crystal & space group & case & method & remark & result & observed \\
\hline
tetragonal ordered Mg$_{0.5}$Cd$_{0.5}$Se & P$\bar{4}$m2 & - & r2SCAN meta-GGA & - & lowest optical phonon frequency at Γ (imaginary shown as negative) 61.35 1/cm; Tr(κ$_L$)/3 at 300 K 8.055 W/(m K); κ$_{ph}$(300 K) perpendicular to the c axis 8.510 W/(m K); c-axis κ$_{lat}$ at 300 K 7.143 W/(m K); orientation-averaged phonon thermal conductivity at 300 K for isotopically pure material 8.356 W/(m K) & - \\
Ca2Ge & Fm-3m & -1.5% biaxial strain in the (001) plane & r2SCAN meta-GGA & - & calculated E$_g$ (direct) 0.706 eV & - \\
cubic IrAu$_3$ & Pm$\bar{3}$m & - & GGA-PBEsol & - & calculated band gap 0.00 eV & - \\
hexagonal Y$_3$CoAl$_3$Sn$_2$ & P$\bar{6}$2m & - & MS2 & - & cell volume per atom 21.1 Å3/atom & - \\
trigonal Sn$_2$SiC & P3m1 & +2% axial strain along [0001] at fixed cross-section & PET-OMat-S (machine-learned potential) & without LO-TO splitting & top zone-centre optical mode 476 1/cm & - \\
trigonal Mg$_2$Cd$_2$SSe$_3$ & P3m1 & (11$\bar{2}$0) biaxial strain, ε = +2% & DD-r2SCANH & - & calculated band gap 2.72 eV & - \\
hexagonal Ni$_3$In$_2$Ag & P6/mmm & - & r2SCAN+SOC & - & near-Fermi-level density of states (DOS, window half-width ≈ 0.2 eV) 0.761 states/eV per atom & - \\
monoclinic In$_3$AlN$_3$P & Cm & - & DFT-LDA & - & cell volume per atom 15.8 Å3/atom & - \\
rhombohedral Ga$_2$Al$_3$P$_3$As$_2$ & R3m & (0001) biaxial strain, ε = -0.5% & GGA-PBEsol & - & calculated E$_g$ (direct) 1.353 eV & - \\
tetragonal Rb$_2$CaBr$_2$I$_2$ & I4/mmm & - & r2SCAN+D3(BJ) & - & calculated band gap 4.62 eV & - \\
triclinic Po$_3$Se$_4$S$_2$ & P1 & - & rVV10 & - & calculated band gap 0.41 eV & - \\
calcium titanate-type MgAl$_2$O$_4$ & - & uniaxial strain ε = +2.25% along [100] & rigid-ion Morse (force field) & - & cell volume per atom 8.6 Å3/atom & unstrained MgAl2O4 (Fd-3m): volume = 9.87 Å³/atom (diffraction) \\